Crystal	Space group	System	Method	Remark	Result	measured
Cu$_2$AgAu	P2/m	-	r2SCAN meta-GGA	-	density of electronic states g(E) within roughly 0.2 eV on either side of the Fermi level 0.288 states/eV per atom; average Fermi velocity 10.96 10⁵ m/s	-
beta-Ti$_3$Au	Pm$\bar{3}$n	-	N12	-	formation energy from the elements -0.3 eV per atom	-
MgY2F8	C2/m	+1.5% uniaxial strain along [010]	revPBE0	-	calculated bandgap 10.5 eV	-
BaMgGe	P4/nmm	-	vdW-DF3-opt1	doubtful: it includes the strain energy of another functional's geometry	formation energy from the elements -0.6 eV per atom	-
TiCdGa$_2$	P4/mmm	-	MS-PBEl	-	formation energy from the elements -0.3 eV per atom	-
ordered TiSi$_{0.5}$Ge$_{0.5}$	Cmmm	-	r2SCAN-L	-	formation energy from the elements -0.4 eV per atom	-
TaVIr$_2$O$_8$	Immm	(001)-plane biaxial strain: -0.5%	HISS	-	calculated bandgap 0.0 eV	-
Ge6SSeTe4	No. 156	(0001)-plane biaxial strain: -3%	r2SCAN+rVV10	-	atomic volume 25 A^3/atom	-
TlGa3Al2As6	P3m1	-	SevenNet-0 (machine-learned potential)	-	bulk modulus B 56 GPa	-
AlIn3P3Sb	Pm	-1.2% uniaxial strain along [100]	DFT (PBEsol)	without LO-TO splitting	top zone-centre optical mode 416 cm^-1	-
CaGaAlS4	P4/nbm	-	r2SCAN meta-GGA	-	electron effective mass 0.39 m₀	-
gamma-CsPbI$_3$	-	-	r2SCAN meta-GGA	without LO-TO splitting	top zone-centre optical mode 116 cm^-1	-
SrLa$_2$Hg$_3$	P4/mmm	[100], [001] shear strain component = +3%	vdW-DF3-opt1	-	density of electronic states g(E) within roughly 0.2 eV on either side of the Fermi level 1.011 states/eV per atom; E(ε) − E(0) 2.055 meV per atom; τ$_{shear}$ 0.753 GPa	-
wurtzite MgTe	P6$_3$mc	-	DD-PBE0	-	calculated bandgap 3.7 eV	band gap 3.49 eV (β, wurtzite, direct)
ScZnAlO$_4$	R3m	+2.4% axial strain along [0001] at fixed cross-section	DD-RSH-CAM	-	calculated bandgap 6.4 eV	-
Ga2SiO5	Pnnm	-	SevenNet-0 (machine-learned potential)	-	bulk modulus B 120 GPa	-
TaIrCoAl	R3m	-	HSE06 hybrid DFT	-	maximum local spin moment 1.841 μB	-
YLiO$_2$	P6$_3$/mmc	-	r2SCAN meta-GGA	-	mass density 3.532 g cm⁻³; average nearest-neighbour interatomic distance 1.902 Å; unit cell dimension a 3.474 Å; unit-cell parameter c 11.50 Å; Li-site bond length averaged over the 2 nearest neighbours 1.773 Å	YLiO2 (phase not stated): density 4.12 g/cm³
RbKCa2P2	P4mm	-	DD-RSH-CAM	-	calculated smallest valence-to-conduction band gap at the same k-point 2.852 eV	-
MoGaN$_2$	P3m1	-	HSE06 hybrid DFT	-	density of electronic states g(E) within roughly 0.2 eV on either side of the Fermi level 0.455 states/eV per atom; average Fermi velocity 3.789 10⁵ m/s	-
Zn2Ga2O5	R3m	+3% biaxial strain in the (10-10) plane, other dimensions held	DFT (PBEsol)	doubtful: two programs disagree under PBEsol	E(ε) − E(0) 21.74 meV per atom	-
VZn$_2$Al	P4/mmm	-	r2SCAN meta-GGA	-	atomic volume 14 A^3/atom	-
Hg$_3$Sb$_2$AsP$_3$	Cm	-	r2SCAN+D3(BJ)	-	formation energy from the elements 0.1 eV per atom	-
Bi$_2$O$_2$Se	I4/mmm	-	PET-OMat-S (machine-learned potential)	-	atomic volume 19 A^3/atom	volume 18.49 Å³/atom (diffraction)
ordered Rb$_{0.5}$Cs$_{0.5}$YS$_2$	P$\bar{6}$m2	-	PET-OMAD-S (machine-learned potential)	-	formation energy from the elements -1.9 eV per atom	-
SbInF$_6$	R$\bar{3}$	lattice parameters set to SbRhF$_6$ values	r2SCAN meta-GGA	-	average nearest-neighbour interatomic distance 2.087 Å; In-site bond length averaged over the 6 nearest neighbours 2.072 Å	-
HgZn3S2Se2	Pm	+1% uniaxial strain along [100]	HSE06 hybrid DFT	without LO-TO splitting	top zone-centre optical mode 313 cm^-1	-
ordered Mg$_{0.8}$Zn$_{0.2}$S$_{0.6}$Se$_{0.4}$	R3m	(0001)-plane biaxial strain: +1%	HSE06 hybrid DFT	-	calculated bandgap 3.2 eV	-
Sr6SnGeNF	F-43m	-	SevenNet-0+D3(BJ) (machine-learned potential)	-	modulus of rigidity (Hill average) 17.40 GPa; Young's modulus (Voigt–Reuss–Hill average) 44.48 GPa; second-order elastic constant C$_{11}$ 59.45 GPa; second-order elastic constant C$_{12}$ 20.38 GPa; second-order elastic constant C$_{44}$ 16.11 GPa; Poisson's ratio ν$_H$ in the Hill approximation 0.278	-
zinc-blende CdTe	-	-	DFT-LDA	-	atomic volume 33 A^3/atom	volume 34.01 Å³/atom (diffraction)
Ba2ScTaO6	P4/mmm	-	r2SCAN+D3(BJ)-ATM	-	formation energy from the elements -3.5 eV per atom	-
Ba$_2$SrH$_3$O$_3$Br$_3$	R3	-	MACE-MPA-0 (machine-learned potential)	-	bulk modulus B 33 GPa	-